With PET-MAD-S 1.6 (machine-learned potential), we obtain for Ba₃CaClSbTe₂ (space group Immm, no. 71) a volume of 40 Å^3/atom.

Calculations on AgAuRhY (space group Pmmm, no. 47) with r2SCAN yield an electron-phonon resistivity at 300 K of 7 uOhm cm.

With PBEsol, we obtain for PdNiSi (space group P42/mmc) a volume of 14 Å^3/atom.

Calculations on cubic Mn₂RuSn (space group F-43m, no. 216) with optPBE-vdW yield a volume of 16 Å^3/atom.

With PBEsol+D3(BJ), we obtain for La₄N₂S₃ (space group C2/c, no. 15) (uniaxial strain ∥ [010]: +1.5%) a theoretical band gap of 1.7 eV.

Calculations on VPd3 (space group Pm-3m) with r2SCAN+rVV10 (remark: not the ground state; doubtful) yield a magnetic moment of 0.3 μB per atom.

With PET-OMAD-S (machine-learned potential), we obtain for H₄KMgRb (space group I4mm, no. 107) a G_Hill of 15.60 GPa, an aggregate Young's modulus Y (VRH) of 37.26 GPa, a C11 of 54.90 GPa, a C12 of 7.56 GPa, a C13 of 7.58 GPa and a C33 of 32.59 GPa.

Calculations on PbCdSTe (space group R3m) with r2SCAN yield a me* of 0.17 m0.

With TPSS, we obtain for Al₂As₃Ga₂P (space group Pmm2, no. 25) (remark: doubtful: it includes the strain energy of another functional's geometry) a ΔHf of -0.4 eV per atom.

With PBEsol+D3(BJ), we obtain for Ca₆OSi₂ (space group Fm-3m, no. 225) a theoretical smallest direct gap of 0.284 eV.

With HSE06+D3, we obtain for BrClLuScTe₂ (space group Pmm2, no. 25) (biaxially strained by -1.5% in the (001) plane) a first-shell Lu bond distance (max.) of 3.004 Å and a relative change in the (001) interplanar spacing of 0.622 %.

Calculations on AlAu₈ (space group I4/mmm, no. 139) with r2SCAN yield a volume of 17 Å^3/atom.

With CAM-B3LYP, we obtain for RbMgH2F (space group P4/mmm) a C33 of 107.4 GPa, a C44 of 47.11 GPa, a Poisson's ratio (Hill) of 0.193, a polycrystalline longitudinal elastic wave velocity vl of 5.470 km/s, an aggregate shear-wave velocity VS of 3.374 km/s and a Debye temperature from elastic constants of 463.9 K.

In experiments on unstrained NiPt (disordered, Fm-3m), the saturation moment per atom is 0.25 μB (disordered, vibrating sample magnetometer). Calculations on NiPt (space group P4/mmm, no. 123) (in the unit cell of RuPt) with HSE06 yield a magnetic moment of 0.7 μB per atom.

With r2SCAN, we obtain for Tl2BaSn2Te4 (space group C2/m) (remark: doubtful) a me* of 0.25 m0.

Calculations on H₆Mg₂Ru (space group Fm-3m, no. 225) with optB88-vdW yield a me* of 0.74 m0.

Calculations on Al₂Se₃TeTl₂ (space group P3m1, no. 156) with optPBE-vdW yield a volume of 26 Å^3/atom.

Calculations on Ag₂Ba₃CuO₆ (space group C2/m, no. 12) with MACE-MPA-0 (machine-learned potential) yield a G_Hill of 43.36 GPa, an aggregate Young's modulus Y (VRH) of 110.3 GPa, a highest phonon frequency at q = 0 for the cell used in the calculation of 414.1 cm-1, a mixing enthalpy with respect to P4/mmm BaCuO₂ and P4/mmm BaAgO₂ of -11.53 meV per atom, a Poisson's ratio (Hill) of 0.272 and a polycrystalline longitudinal elastic wave velocity vl of 4.643 km/s.

Calculations on InBiTe2 (space group R3m) with LDA (remark: without LO-TO splitting) yield a highest optical phonon frequency at Γ of 120 cm-1.

With HSE12, we obtain for Se₃Te (space group R-3c, no. 167) a theoretical band gap of 0.0 eV.

Calculations on PdSiSn₂Sr (space group I4mm, no. 107) with r2SCAN yield a wavenumber of the lowest-lying optical phonon at the Brillouin zone centre (negative if imaginary) of 90.25 cm-1.

With PET-OMAD-S (machine-learned potential), we obtain for MgNi₃Sc₄ (space group Im-3m, no. 229) a volume of 17 Å^3/atom.

Calculations on HgMgSb₄Si₂ (space group I-4, no. 82) with HSE06 yield a theoretical smallest direct gap of 0.773 eV.

With HSE06, we obtain for CuSn₂ (space group Pnnm, no. 58) a theoretical band gap of 0.0 eV.

With SevenNet-l3i5 (machine-learned potential), we obtain for AlMgZr₂ (space group P4/mmm, no. 123) a C44 of 59.94 GPa, a Poisson's ratio (Hill) of 0.365, a polycrystalline longitudinal elastic wave velocity vl of 4.939 km/s, an aggregate shear-wave velocity VS of 2.275 km/s and a Debye temperature from elastic constants of 278.2 K.

Calculations on Br₄Cu₂LiRb (space group I222, no. 23) with HSE06 yield a theoretical smallest direct gap of 4.293 eV.

In experiments on unstrained Sn (I41/amd), the volume is 27.05 Å³/atom (diffraction). Calculations on white tin (elemental tin) (biaxially strained by +0.8% in the (100) plane) with PBEsol yield a volume of 27 Å^3/atom.

Calculations on I₄InNaRb₂ (space group P2/m, no. 10) (biaxially strained by -0.75% in the (100) plane) with PBEsol yield a theoretical band gap of 2.6 eV.

Calculations on Mg₆Nb₂Pb₃Ti (space group C2/m, no. 12) with LDA (remark: doubtful: it includes the strain energy of another functional's geometry) yield a mixing enthalpy with respect to P4/mmm Mg₂TiPb and P4/mmm Mg₂NbPb of -2.848 meV per atom.

With PET-MAD-S 1.6 (machine-learned potential), we obtain for Au₂GeHgTe₄ (space group I-42m, no. 121) (uniaxial strain ∥ [100]: +1%) (remark: without LO-TO splitting) a highest optical phonon frequency at Γ of 201 cm-1.

Calculations on AuBiCsK (space group Ama2, no. 40) with r2SCAN yield a highest phonon frequency at q = 0 for the cell used in the calculation of 146.9 cm-1 and a mixing enthalpy with respect to Cmcm Cs₂AuBi and Cmcm K₂AuBi of 15.58 meV per atom.

With LDA, we obtain for RaSnO3 (space group Pm-3m) a Poisson's ratio (Hill) of 0.241, a polycrystalline longitudinal elastic wave velocity vl of 5.697 km/s, an aggregate shear-wave velocity VS of 3.328 km/s and a Debye temperature from elastic constants of 453.6 K.